compound; space group; case; functional; remark; mean atomic volume [Å^3/atom]; experiment
mercury zinc sulfide (HgZn₄S₅); R3m; -0.5% uniaxial strain along [1-100]; MACE-MPA-0 (machine-learned potential); -; 21.4; -
NbW₃ intermetallic; Cmmm; -; SevenNet-l3i5 (machine-learned potential); -; 16.7; -
L10 AuCu; -; -; DFT-PBEsol; -; 14.2; volume 14.39 Å³/atom (diffraction)
copper zinc sulfide (Cu₃Zn₂S₅); I4/mmm; -; DFT-PBEsol; -; 14.6; -
MnCoSn2O6; R3; -; rigid-ion Morse (force field); not the ground state; 11.5; -
hafnium zirconium nitride (HfZrN₂); P4mm; -1% biaxial strain in the (001) plane; PET-MAD-S 1.6 (machine-learned potential); -; 11.7; -
cadmium mercury selenide (CdHgSe₂); Pmn2₁; -; PBEsol+D3; doubtful: this method may have relaxed the cell to another structure than the given one; 26.7; -
indium gallium aluminum phosphide (In₃Ga₃AlP₇); R3m; -; PET-MAD-S 1.6+D3(BJ) (machine-learned potential); -; 22.3; -
1T-TiSe₂; P3̄m1; -; r2SCAN+rVV10; -; 22.1; volume 21.60 Å³/atom (diffraction)
Zn₂PBr; R3m; -; PBE+D3(BJ); -; 23.3; -
Pb₂SSe; R3̄m; -; rev-vdW-DF2; -; 27.9; -
cesium bismuth fluoride (CsBiF₆); R3̄; -; PET-OMat-S (machine-learned potential); -; 21.1; volume 18.78 Å³/atom (diffraction)
Rb₃Cl₂Br; P6̄m2; -2.4% uniaxial strain along [0001]; MACE-MPA-0 (machine-learned potential); -; 38.2; -
La₂SSe₂; P6̄m2; -0.5% biaxial strain in the (10-10) plane; PBE+D4; -; 34.3; -
L12 TiZn₃; -; +2% uniaxial strain along [110]; DFT-PBEsol; -; 14.4; unstrained TiZn3 (Pm-3m): volume 15.20 Å³/atom (diffraction)
Nd3Mn8Ge4; P63mc; -; DFT-PBE; -; 16.9; -
thallium magnesium zinc hydride (Tl₂MgZnH₆); Fm3̄m; +1.6% biaxial strain in the (110) plane; DFT-PBE; -; 13.2; -
Hf3Zr2C5; C2/m; +1.6% uniaxial strain along [001]; DFT-PBE; -; 12.9; -
ReMoO6; P6/mmm; +3% biaxial strain in the (10-10) plane; DFT-PBEsol; -; 15.5; -
Ir6GeSi2; P-6; -; DFT (r2SCAN); -; 14.3; -
Ag; -; -; DFT (LDA); -; 16.0; volume 16.87 Å³/atom (diffraction)
platinum palladium germanide (PtPdGe₂); Pmn2₁; -1% uniaxial strain along [100]; SevenNet-0 (machine-learned potential); -; 16.7; -
lead mercury telluride (PbHgTe₂); R3̄m; -; DFT-PBE; -; 32.1; -
Si2CGe; I-42d; +1.5% biaxial strain in the (100) plane; PET-OMat-S (machine-learned potential); -; 15.4; -